Computed values

Fe4Sb3AsS4 (P1) / PET-OMat-S (machine-learned potential) / bulk modulus: 146 GPa
In3GaSe3S3 (P1) / MACE-MPA-0 (machine-learned potential) / volume: 23.7 Å³ per atom
HfO2 (P42/nmc) / SevenNet-l3i5 (machine-learned potential) / volume: 11.3 Å³ per atom [measured: HfO2 (P21/c): volume 11.53 Å³/atom (diffraction)]
lithium zinc orthogermanate (C2/m) / rigid-ion Morse (force field) / bulk modulus: 146 GPa
cesium hydrogen fluoride, slab model of the (100) surface, ca. 9 Å thick, in the ordered crystal's own setting, outermost F sites occupied by Br / hybrid DFT (HSE06) / calculated band gap: 5.29 eV
SnPtSSe3 (P3m1), neutral Sn-on-Pt antisite, 24-atom cell, from the pure elements / PBE+D3(BJ) / defect formation energy: -0.04 eV
Ca3SnTa4O14 (R-3m) / SCAN / hole mass (harmonic mean over directions): 2.640 m_e
MgZnO2 (P4/mmm) / HSEsol (remark: doubtful: it includes the strain energy of another functional's geometry) / energy of mixing from MgO and ZnO in the Fm-3m structure: -5.428 meV/atom
HfZrNbN3(110) surface (I4mm), 8.9 Å thick film / DFT (PBEsol) / surface energy: 1.56 J/m²
Sn2PtSe6 (P-3m1) / PBE+D3(BJ) / lattice constant a: 3.820 Å / lattice constant c: 16.72 Å
magnesium tin nitride(11-20) surface (R3m), 10.1 Å thick film / DFT (LDA) / ionization potential: 5.20 eV
MoIr (P-6m2), (11-20) surface, 9.6 Å film / DFT (PBEsol) / work function: 4.59 eV